Calculated properties

DFT-PBE run on HfO2 [No. 205] finished: computed min. direct gap = 4.491 eV [expt.: HfO2 (monoclinic, P21/c): smallest direct gap = 5.61 eV (powder, 300 K, diffuse reflectance)]
DFT-HSE06 run on Mg2SnSe3 [Immm], on the lattice of Mg2SnS3 finished: computed min. direct gap = 1.044 eV